Calculated properties

With HSE06, we obtain for HgIn2S4 thiospinel a calculated energy band gap of 1.53 eV. Experimentally, it has a band gap of 2.0 eV (spinel, 300 K, direct, optical).
Calculations on NbSSe in P-3m1 with LAK yield a D(E) averaged from about 0.2 eV below to about 0.2 eV above E_F of 0.847 states/eV per atom.
Calculations on C1 Pb1 Se1 Sn1 in R3m with RPBE yield a calculated energy band gap of 0.22 eV.
With PBEsol, we obtain for GaAlO3 in R3m (+1% biaxial strain in the (0001) plane) a mean atomic volume of 9.8 Å^3/atom.
Calculations on intermetallic CuPdNiSn in F-43m (lattice fixed to that of CuPdNiGa) with LDA yield a D(E) averaged from about 0.2 eV below to about 0.2 eV above E_F of 0.429 states/eV per atom, an avg. Fermi velocity v_F of 7.867 10⁵ m/s and a max. atomic spin moment m_s of 0.000 μ_B.
With LDA, we obtain for Zr in Ibam a calculated energy band gap of 0.00 eV. In experiments on Zr (P63/mmc), the band gap is 0 eV (a metal, no gap).
Calculations on Ta3Al3C5 (tantalum aluminum carbide) in P63/mmc with r2SCAN yield a D(E) averaged from about 0.4 eV below to about 0.4 eV above E_F of 0.246 states/eV per atom.
With PBEsol, we obtain for Pd in Fm-3m (+1% strain along [111], no Poisson relaxation) a mean nearest-neighbour distance of 2.741 Å, a minimum first-shell distance around Pd of 2.741 Å and a first-shell Pd bond distance (max.) of 2.760 Å.
With HSE06, we obtain for W4Se5Te3 in P3m1 (-0.5% uniaxial strain along [1-100]) a calculated energy band gap of 1.06 eV.
With r2SCAN, we obtain for SnZrO3 in R3m a mean atomic volume of 14.7 Å^3/atom.
Calculations on Mo1 S3 Se1 Sn1 in P3m1 with rev-vdW-DF2 (remark: doubtful: it includes the strain energy of another functional's geometry) yield a formation energy from the elements of -0.40 eV per atom.
Calculations on As2 Ga1 In2 P1 in Imm2 (under biaxial strain of +1% in the (100) plane) with PBE yield a lattice constant a of 4.176 Å, a cell parameter along the b axis of 4.265 Å, a c of 18.13 Å, a ρ of 4.939 g/cm³, a mean nearest-neighbour distance of 2.564 Å and a minimum first-shell distance around As of 2.539 Å.
Calculations on alabandite (MnS) (P = 3 GPa) with r2SCAN+rVV10 (remark: not the ground state) yield a D(E) averaged from about 0.2 eV below to about 0.2 eV above E_F of 0.229 states/eV per atom, an avg. Fermi velocity v_F of 4.150 10⁵ m/s, a spin polarisation in the vicinity of the Fermi level of 35.89 % and a max. atomic spin moment m_s of 4.443 μ_B. In the lab, MnS (α, Fm-3m) at ambient pressure shows an ordered moment of 5 μB (for Mn, low temperature, neutron diffraction).
Calculations on MgPbAl4O8 (magnesium lead aluminum oxide) in F-43m with MACE-MPA-0 (machine-learned potential) yield a compression modulus of 159 GPa.
With PBE, we obtain for Ta3WC4 (tantalum tungsten carbide) in C2/m (under biaxial strain of +3% in the (001) plane) a lattice constant a of 10.74 Å, a cell parameter along the b axis of 3.238 Å, a c of 5.363 Å, a ρ of 14.00 g/cm³, a mean nearest-neighbour distance of 2.212 Å and a minimum first-shell distance around C of 2.210 Å.
With PBE, we obtain for alpha-PbO2-type SnO2 a calculated E_g^dir of 1.009 eV. As measured, SnO2 (Pbcn) has a band gap of 3.74 eV (film, optical transmission).